| Crystal | Space group | Case | Method | Remark | Result | measured |
|---|---|---|---|---|---|---|
| MgCdTe2(11-20) surface | R3m | thickness t = 4.6 Å | DFT (PBEsol) | - | surface formation energy 0.3 J m-2 | - |
| Ga2AlInAs2Sb2 | Pm | - | PBE+D3 | - | volume 28 A^3/atom | - |
| InScAl2O6 | P21/c | (001) surface, 10.3 Å film | PBEsol0 | - | ionization energy 8.6 eV | - |
| GeSi2N4 | P21/m | (010) surface, 7.5 Å film | HSE06@PBE | - | ionization energy 6.7 eV | - |
| TlInS2-III(11-20) surface | - | thickness t = 5.7 Å | DFT (PBEsol) | - | electron affinity χ 3.8 eV | - |
| HgGeSb2Te5 | P3m1 | neutral Sb vacancy defect (site 1 of 2), 36-site supercell, all Δμ = 0 relative to the elemental phases | MACE-MPA-0 (machine-learned potential) | doubtful: it includes the strain energy of another functional's geometry | ΔEf 1.1 eV | - |
| MgZnO2 | - | (11-20)-cut slab, thickness ≈ 8 Å, indexed as {110} in the underlying cubic cell, Cu substituted for the outermost Zn | DFT (PBEsol) | - | electron affinity χ 4.5 eV | - |
| Fe3Sn(0001) surface | P63/mmc | thickness t = 8.5 Å | MACE-MPA-0 (machine-learned potential) | - | surface formation energy 1.4 J m-2 | - |
| In3Ga3Al2P8 | C2 | - | DFT (PBE) | - | average bond length from Ga to its 4 closest atoms 2.397 Å; average bond length from In to its 4 closest atoms 2.558 Å | - |
| Sc2GaAl3N6 | C2/m | - | HSE06 hybrid DFT | doubtful: it includes the strain energy of another functional's geometry | ΔH_mix relative to ScAlN2 (R-3m) and GaAlN2 (R-3m) 5.144 meV/atom | - |
| CoAl6(010) surface | Immm | thickness t = 9.4 Å | DFT-LDA | - | theoretical band gap 0.0 eV | - |
| β-GaAlO3(100) surface | - | thickness t = 11.7 Å | DFT (PBE) | - | ionization energy 6.8 eV | - |
| HfZrTi2N4 | Pmmm | neutral antisite Hf on the Zr sublattice, supercell of 32 atoms | r2SCAN meta-GGA | - | mean radial displacement of the defect's first coordination shell (positive outward) -0.024 Å; maximum displacement of a host atom from its unrelaxed position 0.024 Å | - |
| ReSTe(001) surface | F-43m | thickness t = 5.1 Å | RPBE | doubtful: it includes the strain energy of another functional's geometry | surface formation energy 0.4 J m-2 | - |
| W2SeTe3 | Pm | Nb substituting for W (site 2 of 4), 6.25% Nb-doped | r²SCAN+D3(BJ) | - | a 6.280 Å; lattice parameter b 3.415 Å; c-axis lattice parameter 14.02 Å; average distance from the dopant site to its 8 nearest neighbors 2.818 Å; per-atom volume change ΔV/V0 0.350 % | - |
| W2MoGe2Si4(010) surface | C2/m | thickness t = 4.6 Å | DFT (PBEsol) | - | surface formation energy 2.2 J m-2 | - |
| NbW6(110) surface | C2/m | thickness t = 8.8 Å | DFT (PBE) | - | N(E) within ~0.2 eV of EF 0.737 states/eV per atom | - |
| GaBi | P4/nmm | (100) surface, 4.7 Å film | MS2 | - | vacuum work function 4.1 eV | - |
| Hf3ZrO8 | P2/m | neutral O vacancy defect (site 4 of 4), 24-site supercell, all Δμ = 0 relative to the elemental phases | MACE-MPA-0 (machine-learned potential) | - | ΔEf 6.2 eV | - |
| InGaAl2O6 | R3 | Ge substituting for Al (site 2 of 2), substituted fraction x = 1/8 | DFT (PBE) | - | a 5.121 Å; c-axis lattice parameter 13.63 Å; average distance from the dopant site to its 6 nearest neighbors 1.993 Å; per-atom volume change ΔV/V0 1.889 % | - |
| GeHfO4(10-10) surface | P63mc | thickness t = 5.2 Å | WC | - | electron affinity χ 4.5 eV | - |
| thortveitite-type Zn2V2O7(110) surface | - | thickness t = 15.1 Å | PW91 | doubtful: it includes the strain energy of another functional's geometry | surface formation energy 0.4 J m-2 | - |
| MgTa2O6 | Amm2 | - | MACE-MPA-0+D3(BJ) (machine-learned potential) | - | volume 17 A^3/atom | MgTa2O6 (P42/mnm): volume 11.38 Å³/atom (diffraction) |
| TiO2 | P3121 | neutral H interstitial defect, supercell of 27 atoms | DFT (PBEsol) | - | net μ_spin per cell 0.926 μB; maximum local spin moment 0.212 μB | - |